How well do first-principles methods describe Ni(UO2)2(PO4)2·12H2O (P-1)?

Volume. Calculations give 9.68 Å³/atom with r2SCAN+rVV10 and 9.7 Å³/atom with r2SCAN+U+rVV10. Measurements give 10.12 Å³/atom (diffraction).